Calculated properties

compound & symmetry & system & functional & remark & result & measured \\
\hline
monoclinic BaRuCoO$_5$ & C2/c & - & HSE06 hybrid DFT & doubtful & highest spin moment of any atom 2.947 μB & - \\
tetragonal BaMnGa$_3$ & P4/mmm & - & GAM & - & highest spin moment of any atom 2.696 μB & - \\
CoNiCuSi & F-43m & - & HISS & doubtful & highest spin moment of any atom 1.757 μB & - \\
rhombohedral RbTbS$_2$ & R$\bar{3}$m & - & HSE06 hybrid DFT & - & highest spin moment of any atom 5.900 μB & - \\
Ba2LaRuO6 & R-3 & - & r2SCAN+rVV10 & not the ground state & highest spin moment of any atom 1.819 μB & Ba2LaRuO6 (P-1): ordered moment = 1.96 μB (powder, for Ru, neutron diffraction) \\
monoclinic LiH$_3$O$_2$ & C2/m & P-on-O substitution (3-fold site), 1 in 16 & r2SCAN+D3(BJ) & doubtful & highest spin moment of any atom 0.114 μB & - \\
monoclinic CuHgF$_5$ & C2/m & - & optPBE-vdW & - & highest spin moment of any atom 0.813 μB & - \\
TiVO4 & P212121 & - & r2SCAN meta-GGA & - & highest spin moment of any atom 0.825 μB; TiO$_2$–VO$_2$ mixing energy (Pbca endmembers as reference) 13.48 meV per atom & - \\
orthorhombic MnSbS$_2$Cl & Pnma & - & r2SCAN meta-GGA & not the ground state & highest spin moment of any atom 4.494 μB & - \\
monoclinic Mn$_2$Cl$_2$BrI & Cm & - & mBEEF & - & highest spin moment of any atom 4.567 μB & - \\
rhombohedral Ba$_2$PrSbO$_6$ & R$\bar{3}$ & - & PBEsol+SOC & - & highest spin moment of any atom 1.759 μB; maximum absolute local orbital moment 1.455 μB & - \\
orthorhombic BaCu$_3$O$_4$ & Cmmm & - & r2SCAN+D3(BJ) & - & highest spin moment of any atom 0.567 μB & - \\
PbBi3Fe3TiO12 & P1 & - & r2SCAN+rVV10 & not the ground state & highest spin moment of any atom 3.854 μB & - \\
tetragonal K$_2$MgCl$_2$I$_2$ & I4/mmm & neutral interstitial H, 35-atom cell & DFT-LDA & doubtful: differences from other cells or methods may come from unequal k-meshes, smearings or other settings & highest spin moment of any atom 0.293 μB & - \\
monoclinic Rb$_2$P$_2$MnS$_6$ & P2$_1$/c & - & DFT-LDA & - & highest spin moment of any atom 4.673 μB & - \\
hexagonal MnNi$_3$(0001) surface & P6$_3$/mmc & 6.1 Å film & HISS & - & highest spin moment of any atom 4.268 μB & - \\
orthorhombic Sn$_2$Ge$_3$SiN$_8$ & Imm2 & neutral Sn vacancy defect, 28-atom cell & DFT (PBEsol) & doubtful: the result may have an error that comes from the set-up or the analysis & highest spin moment of any atom 0.215 μB & - \\
cubic HfVF$_6$ & Fm$\bar{3}$m & - & r2SCAN meta-GGA & - & highest spin moment of any atom 2.416 μB & - \\
LaFe & R-3m & - & HSEsol & doubtful: the result may owe much to the strain of another method's geometry & highest spin moment of any atom 2.784 μB & - \\
orthorhombic Sc$_2$S$_2$Se & Immm & P-on-Se substitution, 1 in 7 & r2SCAN meta-GGA & doubtful & highest spin moment of any atom 0.560 μB & - \\
monoclinic BaH$_2$Cu$_3$V$_2$O$_{10}$ & C2/m & neutral vanadium antisite on the Cu site (2-fold site), 36-atom cell & r2SCAN+D3(BJ)-ATM & not the ground state; doubtful: differences from other cells or methods may come from unequal k-meshes, smearings or other settings & highest spin moment of any atom 1.571 μB & - \\
tetragonal RbNbAsO$_5$Cl & P4/nmm & neutral O vacancy defect (1-fold site), 36-atom cell & r2SCAN meta-GGA & doubtful & highest spin moment of any atom 1.116 μB & - \\
tetragonal Cs$_2$MoOF$_5$ & I4mm & - & HSEsol & - & highest spin moment of any atom 0.528 μB & - \\
WMo$_4$S$_4$Se$_6$ & - & Sb-on-Se substitution (site 1 of 6) in a sheet, 1 in 12 & DFT (PBEsol) & - & highest spin moment of any atom 0.136 μB & - \\